Computed values

Co1 Ni2 Ru1 (space group No. 216), same cell size and shape as FeCoNi₂ by DFT-PBE -> density of states within about 0.2 eV of the Fermi level 1.438 states/eV per atom, mean Fermi velocity 1.834 10⁵ m/s, spin polarisation near the Fermi level 5.16 %, largest spin moment on one atom 1.687 μB
C2 N3 Nb6 Si1 (space group No. 38), uniaxial strain ε = +0.8% along [001] by DFT-PBE -> volume 12.2 Å³ per atom
Zr3N (space group R-3c), -1.5% biaxial strain in the (0001) plane by DFT-PBEsol (remark: without LO-TO splitting) -> highest zone-center phonon 525 cm⁻¹
MoTe₂ (molybdenum ditelluride), 2D form by MS2 (remark: doubtful) -> electron effective mass 0.57 electron masses
Mg1 Pd1 Zn2 (space group No. 225) by DFT-PBEsol -> lowest optical phonon at the zone centre (negative if imaginary) 136.5 cm⁻¹
Cu6 Ir1 Pt1 (space group No. 187) by DFT-PBE -> volume 12.8 Å³ per atom
ordered AlP₀.₅As₀.₂₅Sb₀.₂₅ (space group No. 25), under 6 GPa by DFT-PBEsol -> calculated smallest direct gap 0.482 eV
fcc iridium by DFT (LDA) -> elastic constant C44 297.1 GPa, Poisson's ratio (Hill average) 0.242, longitudinal speed of sound in a polycrystal 5.690 km/s, transverse speed of sound in a polycrystal 3.320 km/s, elastic Debye temperature 456.7 K; vs measured: C44 = 256 GPa (single crystal, 300 K), Poisson's ratio = 0.26, longitudinal speed of sound = 5.416 km/s (cubic, 0 K), transverse speed of sound = 3050 m/s (fcc), Debye temperature = 420 K (calorimetric, limit T to 0 K)
Ba3 Sn2 Te7 (space group No. 139), under 0.5 GPa by DFT-PBEsol -> lattice constant a 5.541 Å, lattice constant c 27.89 Å, density 5.984 g/cm³, mean distance to the nearest neighbour 3.003 Å, shortest distance from Te to its first shell of neighbours 2.730 Å, longest distance from Te to its first shell of neighbours 3.138 Å
Au3 Cu1 (space group No. 221) by DFT-r2SCAN -> volume 16.1 Å³ per atom; vs measured: volume = 15.76 Å³/atom (diffraction)
C1 N1 Zr2 (space group No. 166) by DFT-PBE -> density of states within about 0.4 eV of the Fermi level 0.257 states/eV per atom, energy relative to the P-3m1 order -29.86 meV/atom
Ga1 N6 Sc5 (space group No. 12) by DFT-r2SCAN -> density 4.692 g/cm³, mean distance to the nearest neighbour 2.216 Å, lattice constant a 13.82 Å, lattice constant b 3.164 Å, lattice constant c 6.296 Å, β of the conventional cell 103.2 °
ordered Rb₀.₅Li₀.₅BiO₂ (space group No. 5) by SevenNet-0+D3(BJ) (machine-learned potential) -> volume 19.3 Å³ per atom
SiO₂ (silicon dioxide) (space group No. 92), under 6 GPa by DFT-PBEsol -> density 2.897 g/cm³, mean distance to the nearest neighbour 1.618 Å, shortest distance from Si to another atom 1.618 Å; vs measured: SiO2 (amorphous, fused quartz) at ambient pressure: density = 2200 kg/m³ (298 K)
H1 N1 Ni2 (space group No. 115) by DFT (LDA) -> volume 7.8 Å³ per atom
tetragonal BTO (space group No. 99) by r2SCAN0 -> calculated band gap 4.30 eV; vs measured: band gap = 3.3 eV (n-type)
Bi1 N2 Sc1 (space group No. 12) by PET-MAD-S 1.6+D3(BJ) (machine-learned potential) -> bulk modulus 150 GPa
Hg4 Ni1 (space group No. 229), under 3 GPa by DFT-PBEsol (remark: without LO-TO splitting) -> highest zone-center phonon 240 cm⁻¹
Pb1 S2 Zn1 (space group No. 160) by DFT-PBE -> hole mass (harmonic mean over directions) 0.648 m_e
LiBS₂ (lithium metathioborate) (space group No. 156), uniaxial strain ε = +2% along [0001] by DFT (LDA) -> lowest optical phonon at the zone centre (negative if imaginary) 123.8 cm⁻¹
Ag1 Cs1 F2 (space group No. 166) by PW91 -> electron effective mass 0.47 electron masses
Ag1 O6 Sb1 V2 (space group No. 146) by CHGNet 0.3.0 (machine-learned potential) (remark: without LO-TO splitting) -> highest zone-center phonon 641 cm⁻¹
Ge2 O6 Sn1 (space group No. 5) by TPSS (remark: doubtful) -> hole mass (harmonic mean over directions) 5.408 m_e
Al7 Pb1 (space group No. 123) by DFT-PBEsol -> volume 18.4 Å³ per atom
Al10 Nb1 W1 (space group No. 149), under biaxial strain of +2% in the (0001) plane by rVV10 (remark: doubtful) -> density of states within about 0.4 eV of the Fermi level 0.307 states/eV per atom
ordered TiS₀.₅Se₀.₇₅Te₀.₇₅ (space group No. 156) by r2SCAN+rVV10 -> density of states within about 0.4 eV of the Fermi level 0.503 states/eV per atom
cubic perovskite CsHgF₃ by HSE06+D3(BJ) -> calculated smallest direct gap 4.499 eV
RbCdF₃ (rubidium cadmium trifluoride) (space group No. 221), same cell size and shape as CsCdF₃ by GW (G0W0 from PBE) -> calculated smallest direct gap 7.120 eV
Ge1 O1 Sc1 Ta1 (space group No. 187) by DFT-PBEsol -> volume 14.2 Å³ per atom
zinc-blende indium(III) phosphide by GW (G0W0 from LDA) -> calculated band gap 1.00 eV; vs measured: band gap = 1.35 eV (cubic (-43m))
Hf1 N2 V1 (space group No. 187) by PET-OMat-S (machine-learned potential) -> bulk modulus 271 GPa
ordered HfS₀.₅Se₁.₅ (space group No. 156), under biaxial strain of +2% in the (0001) plane by rev-vdW-DF2 -> volume 25.1 Å³ per atom